DFT results

We ran r²SCAN+D3(BJ) on monoclinic indium monoselenide (space group No. 12) and found that its V/N is 27 Å³/atom.

When trigonal Sn3S5Se (space group No. 156) (+1.5% uniaxial strain parallel to [0001]) is calculated with PBE+D3(BJ), the lattice parameter a is 3.688 angstrom, the lattice parameter c is 17.73 angstrom, the crystallographic density D_x is 4.734 g/cc, the mean NN distance is 2.599 angstrom, the minimum distance from Se to its nearest neighbors is 2.684 angstrom and the distance from Se to its farthest first-shell neighbor is 2.684 angstrom.

Experimentally, IrSi (Pnma) has a = 5.546 Å (powder, on the paper's own axes) and a density of 13.065 g/cm³ (X-ray). When MnP-type IrSi (space group Pnma) is calculated with DFT-PBEsol, the lattice parameter a is 5.533 angstrom, the b-axis length is 3.243 angstrom, the lattice parameter c is 6.261 angstrom, the crystallographic density D_x is 13.03 g/cc and the mean NN distance is 2.412 angstrom.

We ran PET-MAD-S 1.6 (machine-learned potential) on tetragonal HfZrC2 (hafnium zirconium carbide) (space group No. 123) (remark: without LO-TO splitting) and found that its highest Γ-point phonon frequency is 530 cm⁻¹.